[r2SCAN meta-GGA] Cu2 Ga1 Li7 (Imma, No. 74), nonmagnetic calculation: volume = 14.8 Å³ per atom
[PBE0] Li2CO3 (P3121): volume = 9.7 Å³ per atom [measured: Li2CO3 (C2/c): volume = 9.88 Å³/atom (diffraction)]
[r2SCAN meta-GGA] Al1 Fe6 Mo1 (P4/mmm, No. 123): volume = 12.4 Å³ per atom
[r²SCAN+rVV10] O1 Pb1 (P63/m, No. 176): volume = 21.3 Å³ per atom [measured: O1 Pb1 (P4/nmm): volume = 19.84 Å³/atom (diffraction)]
[optB86b-vdW] PdPtI4 (P-1): volume = 32.6 Å³ per atom
[DFT (PBE)] N2 Rb1 Ta1 (I-42d, No. 122): volume = 20.2 Å³ per atom
[DFT (PBE)] Sb1 Ti1 V1 (P-3m1, No. 164): volume = 17.4 Å³ per atom
[r²SCAN+U] Li1 O4 Sc1 V1 (Imma, No. 74): volume = 11.0 Å³ per atom
[r²SCAN+rVV10] Cl6 Re1 Tl2 (Fm-3m, No. 225): volume = 25.6 Å³ per atom
[r²SCAN+rVV10] Gd(OH)2Cl·H2O (P21/m, No. 11): volume = 10.8 Å³ per atom
[r2SCAN meta-GGA] O3 Tl2 (P21, No. 4): volume = 14.5 Å³ per atom [measured: O3 Tl2 (Ia-3): volume = 14.65 Å³/atom (diffraction)]
[DFT (PBE)] Au1 La1 Si1 (I41md, No. 109): volume = 23.5 Å³ per atom
[r²SCAN+rVV10] Au1 I3 K1 (P21/c, No. 14): volume = 37.8 Å³ per atom [measured: volume = 39.01 Å³/atom (diffraction)]
[r²SCAN+D4] As1 O4 Sb1 (C2/c, No. 15): volume = 12.3 Å³ per atom [measured: As1 O4 Sb1 (P21/m): volume = 14.65 Å³/atom (diffraction)]
[r2SCAN meta-GGA] Li2 O4 Zn3 (P-4m2, No. 115): volume = 10.5 Å³ per atom
[r²SCAN+rVV10] Cl3 Pb1 Rb1 (Pnma, No. 62): volume = 29.7 Å³ per atom
[r2SCAN meta-GGA] Ge1 Re4 Rh3 (P-6m2, No. 187): volume = 14.2 Å³ per atom
[r2SCAN meta-GGA] Cr1 F8 Tc1 (C2/c, No. 15): volume = 12.6 Å³ per atom
[r2SCAN meta-GGA] Na5 O12 Pu3 (P-6, No. 174): volume = 14.2 Å³ per atom
[r2SCAN meta-GGA] Cu1 F4 Na1 (P-3, No. 147): volume = 12.0 Å³ per atom
[r2SCAN meta-GGA] Ge4 Ir1 Na1 (I4/mcm, No. 140): volume = 20.3 Å³ per atom
[r²SCAN+U] Ba8Mn13Pd3O40 (P2/m): volume = 13.0 Å³ per atom
[r2SCAN meta-GGA] Fe3 Na8 S8 (C2, No. 5): volume = 21.4 Å³ per atom
[r²SCAN+rVV10] Cs2C7N10 (P1): volume = 15.2 Å³ per atom